fluorite CdF2 (Fm-3m): calculated and measured properties

Band gap
- calculated, mBJ: 6.64 eV
- calculated, GGA-PBE: 2.90 eV
- calculated, PBE0: 5.71 eV
- calculated, GW (G₀W₀@PBEsol): 5.44 eV
- calculated, GGA-PBEsol: 2.89 eV
- calculated, GW (G₀W₀@LDA): 5.58 eV
- calculated, vdW-DF: 2.89 eV
- calculated, GW (G₀W₀@PBE): 5.43 eV
- calculated, LDA+U: 2.94 eV
- calculated, revPBE+D3: 3.08 eV
- calculated, HSE: 5.21 eV
- calculated, r²SCAN: 3.77 eV
- calculated, DFT-LDA: 2.94 eV
- calculated, DD-r2SCANH: 7.40 eV
- lab: 8.0 eV (approximate)
- lab: 7.8 eV (an indirect gap, at an unstated temperature)